Simulation summary

B2 AuTi by SCAN => DOS near E_F (about ±0.2 eV) 0.674 states/eV per atom, spin polarization near the Fermi level 11.62 %, maximum local spin moment 0.684 μB [measured: AuTi (Pmma): ordered moment = 0.15 μB (for Ti, at 2 K, by neutron diffraction, on a polycrystal)]
orthorhombic Sn2Au3Pd3 in Pmm2, biaxial ε_∥ = -2.4%, (001) plane by DFT-LDA => DOS near E_F (about ±0.2 eV) 0.431 states/eV per atom
rhombohedral Ti2ZrHfN4 in R3m, biaxial ε_∥ = +1%, (0001) plane by DFT (PBE) => DOS near E_F (about ±0.2 eV) 0.360 states/eV per atom, strain energy E_s 3.007 meV/atom, avg. in-plane stress (+ = tension) 4.576 GPa
monoclinic ordered W0.25Mo0.75 in P2/m by r2SCAN meta-GGA => DOS near E_F (about ±0.2 eV) 0.511 states/eV per atom, Fermi-surface average of v_F 7.614 10⁵ m/s
hexagonal HfCl3 in P6_3/mcm, at 2 GPa by r²SCAN+D3(BJ) (remark: doubtful) => DOS near E_F (about ±0.2 eV) 0.300 states/eV per atom
rutile-type RuO2, biaxial ε_∥ = -1.2%, (001) plane by DFT (PBE) => DOS near E_F (about ±0.2 eV) 0.535 states/eV per atom
Sc3RuC4 in Immm, -1% biaxial strain in the (001) plane by DFT (PBEsol) => DOS near E_F (about ±0.2 eV) 0.346 states/eV per atom, strain energy E_s 3.003 meV/atom, avg. in-plane stress (+ = tension) -4.375 GPa
fcc Co by DFT (PBEsol) => DOS near E_F (about ±0.2 eV) 1.138 states/eV per atom, Fermi-surface average of v_F 3.768 10⁵ m/s, spin polarization near the Fermi level -74.09 %, isotropic shear modulus μ (Hill approximation) 114.6 GPa, Hill Young's modulus E_H 296.8 GPa, elastic stiffness c11 331.4 GPa [measured: Young's modulus = 199.7 GPa (β (fcc), 298 K), C11 = 225 GPa (298 K); Co (P63/mmc): shear modulus = 76.3 GPa]